[rigid-ion Morse (force field)] CuAlTi2O6 (R3), -1.5% biaxial strain in the (0001) plane: strain energy Es = 6.289 meV per atom, avg. in-plane stress (+ = tension) = -7.258 GPa
[DFT (PBEsol)] PbNbO3 (Pm-3m, cubic), -1.2% biaxial strain in the (001) plane: density = 8.907 g cm⁻³, average nearest-neighbor distance = 2.169 Å, shortest bond length from O to its first coordination sphere = 1.995 Å, longest O bond length in the first coordination shell = 2.038 Å, ε⊥ (normal to the (001) plane) = 0.908 %
[PBE+U] Gd2FeGa8 (P4/mmm, tetragonal): largest on-site spin moment = 6.920 μ_B
[DFT (PBEsol)] ordered Si0.5Ge0.5 (C2/c, monoclinic), at 2 GPa (remark: doubtful): effective mass of electrons = 0.26 m0
[DFT (PBEsol)] AgCrSe2 (R3m, rhombohedral): magnetic moment per atom = 0.8 Bohr magnetons per atom; vs experiment: saturation moment per atom = 0.7 μB (hexagonal delafossite-type, polar R3m, single crystal, in a saturating field, pulsed-field magnetization)
[DFT (PBEsol)] Zn3S2Se (P3m1), +3% biaxial strain in the (0001) plane: theoretical bandgap = 1.4 eV
[DFT (PBEsol)] Fe3Sn (P63/mmc, hexagonal), spins ferromagnetic: a = 5.353 Å, lattice constant c = 4.253 Å, density = 9.007 g cm⁻³, average nearest-neighbor distance = 2.498 Å; vs experiment: Fe3Sn (P63/mmc): a = 5.464, c = 4.353 Å (powder, X-ray diffraction)
[DFT (r2SCAN)] ScNbO4 (Cmmm): effective mass of electrons = 0.87 m0
[PBE+D4] ordered In0.5Al0.5Sb (I-42d, tetragonal), +3% biaxial strain in the (001) plane: theoretical bandgap = 0.2 eV
[LAK] Ba2AsTaO6 (P4/mmm, tetragonal): theoretical bandgap = 0.0 eV
[PBE+D3(BJ)] Mo2VReS8 (P-6m2, hexagonal): mean atomic volume = 17 A^3/atom
[DFT (PBEsol)] Sr2ZrRuO6 (I4/m): density = 6.030 g cm⁻³, average nearest-neighbor distance = 2.109 Å, a = 5.627 Å
[DFT (PBEsol)] ordered ZnSe0.5Te0.5 (P3m1, trigonal): C13 = 32.43 GPa, C33 = 110.7 GPa, C44 = 20.89 GPa
[DFT (PBE)] La2FeAlO6 (R-3), -0.75% biaxial strain in the (0001) plane (remark: not the ground state): magnetic moment per atom = 0.5 Bohr magnetons per atom
[DFT (r2SCAN)] Ba2CaWS6 (I4/m, tetragonal): theoretical bandgap = 0.6 eV
[DFT (PBE)] tetragonal La2CoO4 (I4/mmm), -2% biaxial strain in the (110) plane: mean atomic volume = 13 A^3/atom; vs experiment: unstrained La2CoO4 (Cmce): volume = 13.50 Å³/atom (diffraction)